Computed values

| Crystal | Symmetry | System | Theory | Remark | Result | experiment |
|---|---|---|---|---|---|---|
| L10 PtPd | P4/mmm, tetragonal | under biaxial strain of -1% in the (001) plane | MACE-MPA-0 (machine-learned potential) | - | volume 15.3 Å³/atom | - |
| monoclinic Mg₂CdZnS₄ | Pm, monoclinic | - | PBE | - | density 3.193 g/cm³; mean distance to the nearest neighbour 2.425 Å; lattice constant a 6.567 Å; lattice constant b 4.027 Å; lattice constant c 6.974 Å; β of the conventional cell 90.01 ° | - |
| Sn3Ge3N8 | Imm2 | - | PBE | doubtful: the gap is so narrow that the bands may be inverted | hole mass (harmonic mean over directions) 0.772 m_e | - |
| orthorhombic ZrTi₃Si₄ | Pmmm, orthorhombic | -1% [100] uniaxial strain | PBEsol | - | longest distance from Ti to its first shell of neighbours 2.927 Å; mean transverse strain 0.408 % | - |
| hexagonal titanium monosulphide (TiS) | P6̄m2, hexagonal | -2% [0001] uniaxial strain | PBEsol | - | lowest optical phonon at the zone centre (negative if imaginary) 362.6 cm⁻¹ | - |
| Ti4Si3Ge | Fmmm | - | LAK | doubtful: it includes the strain energy of another functional's geometry | formation energy -0.40 eV/atom | - |
| trigonal HfZr₂VSe₈ | P3m1, trigonal | - | rev-vdW-DF2 | - | density 6.100 g/cm³; mean distance to the nearest neighbour 2.646 Å; lattice constant a 3.683 Å; lattice constant c 24.19 Å; mean distance from the Se site to its 3 nearest neighbours 2.646 Å | - |
| PbGeSTe | R3m | - | PBE | doubtful: it includes the strain energy of another functional's geometry | formation energy -0.27 eV/atom | - |
| tetragonal PbGe | I4̄m2, tetragonal | - | PBEsol | - | volume 24.9 Å³/atom | - |
| trigonal FeCoNi | P3m1, trigonal | - | PET-OMat-S (machine-learned potential) | - | elastic constant C44 41.29 GPa | - |
| orthorhombic Ag₂In₂TeSe₃ | Fmm2, orthorhombic | - | PBEsol | - | lattice constant a 8.492 Å; lattice constant b 8.650 Å; lattice constant c 12.46 Å; density 5.879 g/cm³; mean distance to the nearest neighbour 2.621 Å | - |
| tetragonal SnSi₂C₃ | I4̄m2, tetragonal | - | LDA | - | elastic constant C13 126.2 GPa; elastic constant C33 332.1 GPa; elastic constant C44 195.6 GPa | - |
| WO3 | Pm-3m | - | PBE | - | lattice constant a 3.834 Å; density 6.829 g/cm³; mean distance to the nearest neighbour 1.917 Å | a = 3.772 Å (powder); WO3 (P21/c): density = 7.16 g/cm³ (specific gravity) |
| tetragonal Hf₂Ni₂Al | P4/mbm, tetragonal | under biaxial strain of +1.6% in the (001) plane | rSCAN | - | density of states within about 0.2 eV of the Fermi level 0.540 states/eV per atom | - |
| orthorhombic Ti₃VO₈ | Immm, orthorhombic | - | PBEsol | doubtful | density of states within about 0.4 eV of the Fermi level 0.280 states/eV per atom; spin polarisation near the Fermi level 86.82 % | - |
| rutile tungsten(IV) oxide | - | under biaxial strain of -1.5% in the (001) plane | LDA | - | density of states within about 0.2 eV of the Fermi level 0.267 states/eV per atom; energy relative to the unstrained cell 11.48 meV/atom; mean in-plane stress, positive in tension -11.06 GPa | - |
| rhombohedral Ag₂Cu₂Al | R3m, rhombohedral | under biaxial strain of +0.8% in the (0001) plane | PBEsol | - | volume 14.5 Å³/atom | - |
| monoclinic SnGe | C2/m, monoclinic | - | PET-OMAD-S (machine-learned potential) | - | lowest optical phonon at the zone centre (negative if imaginary) 48.34 cm⁻¹ | - |
| trigonal Zn₃SSeTe | P3m1, trigonal | under biaxial strain of -1% in the (0001) plane | Stillinger-Weber (force field) | - | volume 23.6 Å³/atom | - |
| trigonal Zr₂SSe₂Te | P3m1, trigonal | lattice fixed to that of Mo₂SSe₂Te | r²SCAN | doubtful | density of states within about 0.4 eV of the Fermi level 0.551 states/eV per atom | - |
| TlGaSSe | - | sheet | HSEsol | doubtful | electron affinity 3.93 eV | - |
| orthorhombic AgPF₄ | Cmmm, orthorhombic | - | PBEsol | - | formation energy -1.45 eV/atom | - |
| trigonal AlNO₄ | P3₁21, trigonal | - | PBEsol | - | formation energy -1.12 eV/atom | - |
| rhombohedral magnesium germanium nitride (MgGeN₂) | R3m, rhombohedral | - | revPBE+D3(BJ) | - | bulk modulus 131 GPa | - |
| K2PbF4 | I4/mmm | - | PBEsol | - | formation energy -2.48 eV/atom | - |
| NbAs | I41md | on the lattice of NbP | PBEsol | - | shear modulus (Hill average) 112.6 GPa; Young's modulus (Hill average) 296.2 GPa; elastic constant C11 409.5 GPa; elastic constant C12 248.0 GPa; elastic constant C13 204.5 GPa; elastic constant C33 316.6 GPa | - |
| carbon (C) | - | sheet, under an in-plane biaxial strain of -1.2% | CHGNet 0.3.0 (machine-learned potential) | without LO-TO splitting | highest zone-center phonon 1329 cm-1 | - |
| rhombohedral VTaGe₂ | R3̄m, rhombohedral | - | optB88-vdW | doubtful: it includes the strain energy of another functional's geometry | formation energy 0.10 eV/atom | - |
| monoclinic PdNi₃Si₄ | Pm, monoclinic | +1% [100] uniaxial strain | PET-OMat-S (machine-learned potential) | - | volume 12.9 Å³/atom | - |
| monoclinic NbW₃CN₃ | Cm, monoclinic | under biaxial strain of -1.5% in the (001) plane | PBE | - | longest distance from Nb to its first shell of neighbours 2.216 Å; strain normal to the (001) plane 0.923 % | - |
| orthorhombic CaHf₂O₅ | Cmcm, orthorhombic | - | SevenNet-l3i5 (machine-learned potential) | - | lowest optical phonon at the zone centre (negative if imaginary) 65.20 cm⁻¹ | - |
| 1T-vanadous chloride | - | - | PBE+D3(BJ) | not the ground state | volume 21.1 Å³/atom | - |